Calculated properties

DFT-r2SCAN predicts that the (100) surface of Ti4CN in Cmmm (7.1 Å film) has a work function of 3.7 eV.

RPBE predicts that dhcp cobalt(10-10) surface in No. 194 (film thickness 8.6 Å) has a work function of 4.7 eV. Experimentally, Co (phase not stated) has a work function of 5 eV (typical literature value).

DFT-PBEsol predicts that Cu1 Ni1 Zn2(110) surface in No. 47 (film thickness 4.2 Å) has a work function of 4.7 eV.

DFT-r2SCAN gives alpha-zirconium monosilicide(100) surface in No. 62 (film thickness 13.9 Å) a work function of 2.5 eV.

MS2 predicts that a slab cut parallel to the (110) plane of tin (Sn) (thickness ~10 Å, In replacing the outermost Sn atoms) has a work function of 4.1 eV.

DFT-PBEsol predicts that NaCl-type lanthanum monoselenide(110) surface (film thickness 8.5 Å) has a work function of 2.5 eV.

r2SCAN+D3(BJ) gives a two-dimensional crystal of 2H-tantalum disulfide (2-layer-thick film) a work function of 6.1 eV. Experimentally, TaS2 (P63/mmc) has a work function of 5.6 eV.

DFT-PBE gives rock-salt niobium carbide(001) surface (film thickness 17.8 Å) a work function of 3.7 eV. Experiment gives NbC (Fm-3m) a work function of 4.02 eV (298 K).

DFT-r2SCAN predicts that a two-dimensional crystal of ordered Ta0.25Nb0.75S2 has a work function of 6.2 eV.

DFT (LDA) gives Al2 Ni1 Ru1(110) surface in No. 123 (film thickness 6.3 Å) a work function of 4.9 eV.

DFT-r2SCAN gives Co1 Pd1(110) surface in No. 47 (film thickness 8.5 Å) a work function of 4.9 eV.

DFT (LDA) predicts that a (001)-oriented surface of titanium monoboride (TiB) in No. 62 (film thickness 4.5 Å) has a work function of 4.1 eV.

vdW-DF-C09 predicts that a sheet of ZrMo3Se3Te5 in Pm (2 layers) (remark: doubtful) has a work function of 5.4 eV.

DFT-PBEsol predicts that orthorhombic dimolybdenum carbide(001) surface (film thickness 10.4 Å) has a work function of 3.7 eV. As measured, Mo2C (phase not stated) has a work function of 4.74 eV.

DFT-PBEsol predicts that Cu1 Ni1 Ti1(110) surface in No. 107 (film thickness 6.6 Å) has a work function of 4.5 eV.

DFT-r2SCAN predicts that the (11-20) surface of WTiC2 in R-3m (4.6 Å film) has a work function of 4.2 eV.